DFT results

At the DFT-PBEsol level, the (110) surface of ScYN2 in P4/mmm (7.0 Å film) shows an EA of 3.13 eV. According to HSE06@PBE, monoclinic gallium oxide (100) (18.2 Å thin film) has an EA of 4.75 eV. When the (100) surface of Ga2O3 (C2/m) is measured, the electron affinity is 4 eV (single crystal, (100) face, photoemission spectroscopy). According to PBE0@PBE, the (10-10) surface of ZrSiC2 in P63mc (8.5 Å film) has an EA of 2.39 eV. At the DFT-PBEsol level, Ga3PAsSb (11-20) in P3m1, #156 (4.1 Å thin film) shows an EA of 3.75 eV.